Simulation summary

PbCaF4 (R-3m); DFT-PBEsol; theoretical minimum direct band gap: 4.740 eV
WSeTe, two-dimensional crystal, biaxially strained in plane by +2%; HSE06@PBE; theoretical minimum direct band gap: 1.554 eV
MoTe2, sheet; HSE06@PBE; theoretical minimum direct band gap: 1.724 eV
BiTaO4 (I41/a); PBE0@PBE; theoretical minimum direct band gap: 5.487 eV [experimental value: BiTaO4 (P-1): band gap = 3.06 eV (powder, UV-vis diffuse reflectance)]
γ-copper monobromide; DFT-HSE06; theoretical minimum direct band gap: 2.220 eV [experimental value: band gap = 2.94 eV (cubic, 300 K, direct)]
Al3P2As (Imm2); DFT-PBE; theoretical minimum direct band gap: 1.552 eV
CsPbBr2I (P4/mmm), -0.8% uniaxial strain along [110]; DFT-PBEsol; theoretical minimum direct band gap: 1.230 eV
Ga3Al4PAs6 (Cm), +2% (100) biaxial strain; AM05; theoretical minimum direct band gap: 0.896 eV
InCu7O4 (P2/m), -3% uniaxial strain along [001]; DFT-PBE; theoretical minimum direct band gap: 0.824 eV
NaInCl4 (R-3m); MS2; theoretical minimum direct band gap: 2.920 eV
LuGaO3 (C2/m); HSE06@PBE; theoretical minimum direct band gap: 4.682 eV
Zn3Sn5O8 (P4mm), fixed Cd3Sn5O8 cell; HSEsol; theoretical minimum direct band gap: 1.152 eV
anatase-type zirconium(IV) oxide, -1% (110) biaxial strain; DFT-HSE06; theoretical minimum direct band gap: 5.750 eV [experimental value: unstrained ZrO2 (monoclinic, P21/c): smallest direct gap = 5.3 eV (electron energy loss spectroscopy)]
ordered Cd0.5Zn0.5Te (P3m1); DFT-r2SCAN; theoretical minimum direct band gap: 1.210 eV
LiRuN (P63mc), +1.6% (0001) biaxial strain; PBE0; theoretical minimum direct band gap: 2.000 eV
rocksalt caesium chloride (Fm-3m), uniaxial [111] strain of -0.5%; DFT-PBEsol; theoretical minimum direct band gap: 4.928 eV [experimental value: unstrained CsCl (CsCl type, Pm-3m): band gap = 8.3 eV (mostly low-temperature values)]